DFT results

Bi2Te3 (space group R-3m) / PBE+D3(BJ) / GH 23.49 GPa / Hill-averaged Young's modulus 58.52 GPa / c11 75.12 GPa / c12 18.26 GPa / c13 27.67 GPa; vs measured: shear modulus = 18 GPa (polycrystal, 300 K, resonant ultrasound), Young's modulus = 32 GPa, C11 = 68.47 GPa (single crystal, 300 K), C12 = 21.8 GPa (280 K, ultrasound), C13 = 27.04 GPa (single crystal, 300 K)
VSn2S6 (space group P-3m1, No. 164), +1% biaxial strain in the (0001) plane / LDA / magnetization M 0.12 μB per atom
tetragonal Ru2Ge3, +1.5% biaxial strain in the (001) plane / HSE06@PBE / theoretical direct gap Eg,dir 0.678 eV; vs measured: unstrained Ru2Ge3 (tetragonal (high-temperature), P-4c2): band gap = 0.34 eV (high-temperature phase, from resistivity, resistivity vs temperature)
LaCuZn (space group Imm2, No. 44) / GGA-PBE / cell volume per atom 21.5 Å3/atom
ZnSiN2 (space group R3m, No. 160) / LDA (remark: doubtful) / mean clamped-ion dielectric constant 5.728 / directionally averaged long-wavelength refractive index 2.393; vs measured: ZnSiN2 (Pna21): refractive index = 2.205 (film, at 676.4 nm, along c, TE max guided mode, assumed to be n_z)
TiVSi2 (space group Pmmm, No. 47), +2.4% shear strain between [100] and [010] / LDA / electronic density of states near the Fermi level (within about 0.2 eV) 0.680 states/eV per atom / Fermi-surface average of vF 3.879 10⁵ m/s / strain energy per atom 4.464 meV/atom / shear stress 4.564 GPa
NiO (space group P4_2/mmc, No. 131), +1% uniaxial strain along [100] / HSE / theoretical direct gap Eg,dir 2.288 eV; vs measured: unstrained NiO (R-3m): band gap = 3.5 eV (4 K, optical reflectivity)
B20 RuSi / GGA-PBE / isotropic Poisson ratio (VRH) 0.291 / longitudinal wave speed cL in a polycrystal 6.506 km/s / transverse sound velocity vt of the polycrystalline aggregate 3.529 km/s / Debye temperature (elastic) 495.2 K
MnFeCo (space group I4mm, No. 107) / GGA-PBEsol / electronic density of states near the Fermi level (within about 0.2 eV) 1.130 states/eV per atom / Fermi-surface average of vF 2.702 10⁵ m/s / maximum spin magnetic moment on a single atom 2.385 μ_B
YScO3 (space group R-3, No. 148) / GGA-PBEsol / cell volume per atom 12.8 Å3/atom
SnO2 (space group P-3m1) / PBE+D3 (remark: doubtful: it includes the strain energy of another functional's geometry) / enthalpy of formation -1.52 eV per atom; vs measured: SnO2 (rutile, P42/mnm): formation enthalpy = -138.8 kcal/mol
Ag7In3 (space group P3m1, No. 156), -0.8% uniaxial strain along [0001] / PET-MAD-S 1.6 (machine-learned potential) / strain energy per atom 0.224 meV/atom / uniaxial stress σ (positive in tension) -0.434 GPa
ZnTlGaO4 (space group R3m, No. 160), +1% uniaxial strain along [11-20] / GGA-PBE / me* 0.11 m_0
Hf5CN4 (space group R-3m), -1.2% biaxial strain in the (0001) plane / WC / electronic density of states near the Fermi level (within about 0.2 eV) 0.288 states/eV per atom
GaAl6As5Sb2 (space group R3m, No. 160), +0.8% biaxial strain in the (0001) plane / PET-OMat-S (machine-learned potential) / strain energy per atom 1.226 meV/atom / mean in-plane normal stress in the tension-positive convention 0.972 GPa
SnCdS2 (space group P4/mmm, No. 123) / LDA (VWN) / electronic density of states near the Fermi level (within about 0.2 eV) 0.188 states/eV per atom
cubic Co3O4, -1.5% uniaxial strain along [001] / GGA-PBE (remark: doubtful) / strain energy per atom 0.302 meV/atom / uniaxial stress σ (positive in tension) -0.684 GPa
SrCaMn2Bi4 (space group P4mm) / LAK (remark: not the ground state; doubtful: it includes the strain energy of another functional's geometry) / enthalpy of formation -0.34 eV per atom
ZrTa3Si4 (space group Pmm2, No. 25), at 12 GPa / GGA-PBE / electronic density of states near the Fermi level (within about 0.2 eV) 0.400 states/eV per atom
ZnCd5Te6 (space group P31m), -1% biaxial strain in the (0001) plane / r²SCAN / cell length a 7.846 Å / c 7.569 Å / crystallographic density Dx 5.733 g/cc / average nearest-neighbor distance ⟨dNN⟩ 2.749 Å / minimum distance from Te to its nearest neighbors 2.650 Å / longest Te–neighbour distance in the first coordination sphere 2.840 Å
BiSc2N3 (space group Immm, No. 71) / GGA-PBE / directionally averaged hole effective mass (harmonic mean) 0.213 m_0 / GH 98.72 GPa / Hill-averaged Young's modulus 246.4 GPa
In2GaAlSe6 (space group Cm, No. 8) / GGA-PBE / crystallographic density Dx 5.243 g/cc / average nearest-neighbor distance ⟨dNN⟩ 2.562 Å / cell length a 16.70 Å / b-axis lattice constant 3.988 Å / c 7.798 Å / lattice angle β of the conventional cell 102.7 °
NbO2 (space group I41/amd), -1.5% biaxial strain in the (001) plane, other dimensions held / GGA-PBE / electronic density of states near the Fermi level (within about 0.2 eV) 0.234 states/eV per atom / strain energy per atom 12.55 meV/atom / mean in-plane normal stress in the tension-positive convention -11.39 GPa
L10 NiZn (space group P4/mmm), +3% biaxial strain in the (001) plane / GGA-PBEsol / cell volume per atom 11.4 Å3/atom; vs measured: unstrained NiZn (P4/mmm): volume = 12.19 Å³/atom (diffraction)
SnGe2SiO8 (space group C2/m) / LDA / enthalpy of formation -2.24 eV per atom
Cd4HgS5 (space group I-4) / GGA-PBE (remark: without LO-TO splitting) / highest Γ-point phonon frequency 280 1/cm
SnGeTe2 (space group Pmn2_1, No. 31), -2.25% biaxial strain in the (010) plane / rVV10 (remark: doubtful) / electronic density of states near the Fermi level (within about 0.2 eV) 0.064 states/eV per atom
LiCaLaHf3O9 (space group P3m1, No. 156) / PET-MAD-S 1.6 (machine-learned potential) / cell volume per atom 13.8 Å3/atom
fluorite ThO2, +2% biaxial strain in the (001) plane / PBEsol+D3(BJ)-ATM / theoretical direct gap Eg,dir 4.382 eV; vs measured: unstrained ThO2 (Fm-3m): band gap = 5.75 eV
Ni2P2S3Se3 (space group R3) / r²SCAN+rVV10 / enthalpy of formation -0.38 eV per atom
TiHfGe2Si2 (space group C2) / GGA-PBE / average of the 10 shortest interatomic distances from the Hf site 2.807 Å
K2CaC2O6 (space group R-3m, No. 166), -1% biaxial strain in the (0001) plane / GGA-PBE / me* 0.71 m_0